Computed values

[PBE+U] Eu2Os3Ga10 in P4/mbm: unit-cell edge length a = 8.978 angstrom, c-axis length = 6.626 angstrom
[PBEsol] orthorhombic barium chloride: volume = 28.4 Å^3/atom; vs experimental value: volume = 29.24 Å³/atom (diffraction)